According to GGA-PBEsol, W2CoPd2Si4 (P3m1) has an average DOS within approximately ±0.2 eV of the Fermi level of 0.597 states/eV per atom.

At the r²SCAN level, Sr2CdGeN (P2_1/m) (biaxial ε_∥ = -2%, (001) plane) shows a volume of 24.4 Å³ per atom.

At the GGA-PBEsol level, PtNi (R-3m) (spins alternating (11-20) planes) shows a magnetic moment of 0.00 μ_B/atom. As measured, Ni0.5Pt0.5 (alloy, Fm-3m) has a saturation moment per atom of 0.22 μB (average moment per atom).

According to vdW-DF-cx, GeSiO4 (Fdd2) has a CBM effective mass of 0.57 mₑ.

According to HSE, Rb2CuBrCl2I (Amm2) (remark: not the ground state) has a CBM effective mass of 1.10 mₑ.

According to r²SCAN, YMn2Co2 (I4/mmm) (remark: doubtful) has a volume of 15.5 Å³ per atom.

According to GGA-PBEsol, Mn4SnSb3 (P-6m2) (spins 120° spiral) has a magnetic moment of 0.00 μ_B/atom.

According to vdW-DF2, Sn4Se5S3 (Pm) (remark: without LO-TO splitting) has a maximum zone-center phonon frequency (no LO-TO splitting) of 267 cm-1.